| Formula | Symmetry | observed | Functional | Volume per atom [Å^3/atom] |
|---|---|---|---|---|
| spinel cadmium indium oxide | Fd3̄m, cubic | volume = 13.75 Å³/atom (diffraction) | PBEsol+D3(BJ) | 13.9 |